First-principles data

* V2Pd (P4/nmm), at 2 GPa: r2SCAN+rVV10+SOC near-Fermi-level density of states (DOS, window half-width ≈ 0.2 eV) 0.853 states/eV per atom
* GaCu2BTe4 (I-4, No. 82), +0.5% [100] uniaxial strain: r²SCAN E_strain 0.125 meV per atom, uniaxial stress σ (positive in tension) 0.325 GPa
* AlCu4Sc (F-43m, No. 216): HSE06 lowest optical phonon frequency at Γ (imaginary shown as negative) 88.25 1/cm
* Al2Rh3Fe (P4/mmm, No. 123): PBEsol+DMFT maximum dynamically screened moment of a d shell in the paramagnetic state 2.962 μB, max. d-shell μ_inst 3.088 μB
* Au3Rh2IrFe6 (C2/m, No. 12): r²SCAN net magnetization 1.81 Bohr magnetons per atom
* InAg2Au3 (P-6m2, No. 187): PET-OMAD-S (machine-learned potential) lowest optical phonon frequency at Γ (imaginary shown as negative) 25.02 1/cm
* PtYP (P-6m2, No. 187): PET-OMAD-S (machine-learned potential) volume 18.6 Å3/atom
* AlIrCoTi (Pmmm, No. 47), lattice parameters set to TiCoNiAl values: HSE06 calculated bandgap energy 0.00 eV
* Bi2AgRuO6 (R3, No. 146): PBEsol calculated bandgap energy 0.00 eV
* SnZnSSe (P2/m, No. 10): optB88-vdW formation enthalpy -0.51 eV/atom
* Ag4RhCu (I422): PBEsol lowest optical phonon frequency at Γ (imaginary shown as negative) 46.81 1/cm
* PdPtCuHf (Pmmm, No. 47): HSE06 (remark: doubtful: it includes the strain energy of another functional's geometry) formation enthalpy -0.72 eV/atom
* CdMg2Se3 (Cmc2_1, No. 36): PET-OMAD-S (machine-learned potential) volume 26.8 Å3/atom
* Ca2SrTeO6 (R-3, No. 148): HSE06 average electron effective mass 0.45 mₑ
* In2BeSiN4 (I-42m, No. 121): PBEsol static dielectric constant κ 12.5
* Al2CuLiSeTe3 (P1, No. 1): TASK average electron effective mass 0.29 mₑ
* CuPt2Co (Pmmm, No. 47): HISS volume 13.9 Å3/atom
* 6H-SiC, under biaxial strain of +3% in the (11-20) plane, other dimensions fixed: SevenNet-0 (machine-learned potential) E_strain 27.67 meV per atom, direction-averaged in-plane stress σ_ip (positive for tension) 13.38 GPa
* monoclinic wolframite-type CuWO4 (P2/c): LDA (remark: not the ground state; doubtful) volume 10.3 Å3/atom [measured: CuWO4 (P-1): volume 11.10 Å³/atom (diffraction)]
* Li4Rb2KCsTe4 (I4mm, No. 107), under biaxial strain of +1.5% in the (001) plane, other dimensions fixed: r²SCAN (remark: without LO-TO splitting) highest-frequency Γ mode without LO–TO splitting 309 1/cm
* SrAg2Al3 (P6/mmm): HSE12 volume 20.4 Å3/atom
* AlB4N5 (Imm2), -1% biaxial strain in the (001) plane: GFN1-xTB (tight binding) E_strain 2.579 meV per atom, direction-averaged in-plane stress σ_ip (positive for tension) -6.086 GPa
* CaSnTe2 (R-3m): r²SCAN ρ 5.211 g/cm3, mean nearest-neighbour distance 3.204 Å, lattice parameter a 4.521 Å, unit-cell parameter c 22.36 Å, mean bond length between the Ca site and its 6 nearest neighbours 3.202 Å
* Mo2WTaS8 (P3m1, No. 156), under biaxial strain of +1.5% in the (0001) plane: r2SCAN+D3(BJ) (remark: without LO-TO splitting) highest-frequency Γ mode without LO–TO splitting 456 1/cm
* ZrS3 (P21/m), +2.25% uniaxial strain along [100]: GFN1-xTB (tight binding) (remark: doubtful: it relaxed to a cell whose proportions differ from the given one's by over 8%) lowest optical phonon frequency at Γ (imaginary shown as negative) 77.59 1/cm
* Rb4Sr4AsPBi2 (I4mm, No. 107): HSE06 calculated min. direct gap 1.302 eV
* Ga2SbS4 (I4/m, No. 87), under biaxial strain of +2.4% in the (001) plane: LAK (remark: doubtful: a missing or small moment may come from starting with too little spin, or none) calculated bandgap energy 0.00 eV
* Sn2Cd2AsSb3 (C2, No. 5): r²SCAN lowest optical phonon frequency at Γ (imaginary shown as negative) 36.34 1/cm
* Au4Ag2Mg3Ca3 (Cm, No. 8): HSE06 near-Fermi-level density of states (DOS, window half-width ≈ 0.4 eV) 0.385 states/eV per atom, ΔE_mix vs. R-3m CaMgAu2 and R-3m CaMgAg2 -11.61 meV per atom
* AgScSe2 (R3m, No. 160): optB88-vdW (remark: doubtful: it includes the strain energy of another functional's geometry) formation enthalpy -1.17 eV/atom
* In4AlAs5 (R3m): r2SCANh volume 27.1 Å3/atom
* Sr3Ba3As2PBr3 (Cm, No. 8), under biaxial strain of +3.6% in the (010) plane: r²SCAN E_strain 14.96 meV per atom, direction-averaged in-plane stress σ_ip (positive for tension) 1.767 GPa